DFT results

tetragonal BiCuSeO [P4/nmm, tetragonal] was studied in M05-2X, where its computed minimum direct energy gap equals 4.357 eV. Within hybrid DFT (HSE06), monoclinic TaNbRuCu [P2/m, monoclinic] is found to have a formation energy per atom of -0.1 eV atom⁻¹. Within BLYP, monoclinic K3NaS4O10 [Pm, monoclinic] (remark: doubtful) is found to have a harmonic mean of the directional hole effective masses of 8.487 mₑ. Within r²SCAN+SOC, AuPAs [P3m1] is found to have a computed energy band gap of 0.0 eV. Within PET-OMat-S (machine-learned potential), tetragonal ZrCrAu8 [P4/m, tetragonal] is found to have a wavenumber of the lowest-lying optical phonon at the Brillouin zone centre (negative if imaginary) of 54.39 1/cm. Within GAM, orthorhombic Sr4SeTe3 [Cmmm, orthorhombic] is found to have a formation energy per atom of -1.4 eV atom⁻¹. orthorhombic Cd2Ag3 [Immm, orthorhombic] (-1.5% uniaxial deformation along [001]) was studied in AM05, where its density of electronic states g(E) within roughly 0.2 eV on either side of the Fermi level equals 0.272 states/eV per atom, its strain energy equals 1.130 meV per atom and its σ (uniaxial, tension positive) equals -1.232 GPa. Within DFT (PBEsol), D019 Fe3Sn [P63/mmc, hexagonal] ((0001)-plane biaxial strain: +1.2%) is found to have a net spin moment of 1.7 Bohr magnetons per atom. In the lab, unstrained Fe3Sn (P63/mmc) shows a saturation moment per atom of 1.7 μB (single crystal, 2 K, SQUID magnetometry). tetragonal MoNi2Al [P4/mmm, tetragonal] was studied in DFT (PBEsol), where its K0 equals 215 GPa. NaLiIn2Se4 [I-4] was studied in DFT (LDA), where its harmonic mean of the directional hole effective masses equals 0.463 mₑ. trigonal BaMnWO6 [P312, trigonal] (+1% uniaxial deformation along [11-20]) was studied in PBEsol+U, where its max. atomic spin moment ms equals 3.112 Bohr magnetons. monoclinic Cu2HgCl2Br2 [C2, monoclinic] was studied in GFN1-xTB (tight binding), where its average volume per atom equals 27 Å³ per atom.